| Formula | Symmetry | System | Functional | Volume [Å^3/atom] | lab value |
|---|---|---|---|---|---|
| GeSi5 | P2/m | at a pressure of 3 GPa | PBEsol | 20 | - |
| delta-AuSn | - | -1% [11-20] uniaxial strain | PBEsol | 23 | unstrained AuSn (P63/mmc): volume 22.35 Å³/atom (diffraction) |
| GeMgN2 | P3m1 | under biaxial strain of -0.5% in the (0001) plane | PBEsol | 12 | - |
| Al3As2N | P3m1 | - | PBE | 19 | - |
| CoFeMn2P2 | Pmc21 | - | PBE | 11 | - |
| brookite O2Ti | Pbca | - | PET-OMat-S (machine-learned potential) | 11 | volume 10.72 Å³/atom (diffraction) |
| tetragonal SrZrO3 | I4/mcm | - | rigid-ion Morse (force field) | 14 | SrZrO3 (Pnma): volume 13.79 Å³/atom (diffraction) |
| GaLa2O6Ru | P4/mmm | - | PBEsol | 12 | - |
| CsF4Ga | I-4m2 | - | RPBE | 25 | - |
| AlN2Sc | C2/m | -3% [001] uniaxial strain | PBEsol | 10 | - |
| Ge5SiSn2 | P3m1 | under biaxial strain of -0.8% in the (0001) plane | GFN1-xTB (tight binding) | 26 | - |
| Al3BN4 | Cm | - | PBEsol | 9 | - |
| GaAlP2 | P-4m2 | +0.8% uniaxial strain along [100] | PBE | 21 | - |
| rock-salt SnS | Fm-3m | - | PBE | 25 | volume 24.39 Å³/atom (diffraction) |
| Eu2STe | P4/mmm | -2% [001] uniaxial strain | MACE-MPA-0 (machine-learned potential) | 30 | - |
| wurtzite InSb | - | optimized starting from the Cmc2_1 phase | r2SCAN | 35 | InSb (F-43m): volume 33.85 Å³/atom (diffraction) |
| As4In5Sb | I-4m2 | - | GFN1-xTB (tight binding) | 29 | - |
| CoFeNi | P3m1 | - | MACE-MPA-0 (machine-learned potential) | 11 | - |
| AsBaCdF | P4/nmm | - | PET-MAD-S 1.6 (machine-learned potential) | 23 | - |
| Co6Ge6Mg | P6/mmm | under biaxial strain of -1.5% in the (0001) plane | PET-OMAD-S (machine-learned potential) | 12 | unstrained Co6Ge6Mg (P6/mmm): volume 13.27 Å³/atom (diffraction) |
| GeN4Si2 | P1 | +0.5% [010] uniaxial strain | GFN1-xTB (tight binding) | 12 | - |
| InPPt5 | P4/mmm | under biaxial strain of -0.75% in the (001) plane | PBEsol | 15 | - |
| NbS2 | P63/mmc | - | LDA | 18 | - |
| Cu7In3 | C2 | - | PET-OMat-S (machine-learned potential) | 15 | Cu7In3 (P-1): volume 14.67 Å³/atom (diffraction) |
| Ge3NiSm | Cmmm | - | PBE | 19 | - |
| GaIn3O6 | R3 | under biaxial strain of -0.8% in the (10-10) plane | CHGNet 0.3.0 (machine-learned potential) | 12 | - |
| AuNi | C2/m | - | PBE | 14 | - |
| Ir4GeSi3 | Pm | - | PBEsol | 14 | - |
| Ge3Si | R3m | under biaxial strain of +1.2% in the (11-20) plane | PBEsol | 23 | - |
| GeSi | Pm | under biaxial strain of +2% in the (001) plane | Tersoff (force field) | 22 | - |
| AlGaAs2 | P1 | - | PET-MAD-S 1.6+D3(BJ) (machine-learned potential) | 23 | - |
| orthorhombic S2Si | - | -0.75% [010] uniaxial strain | PET-MAD-S 1.6+D3(BJ) (machine-learned potential) | 25 | unstrained S2Si (Ibam): volume 24.65 Å³/atom (diffraction) |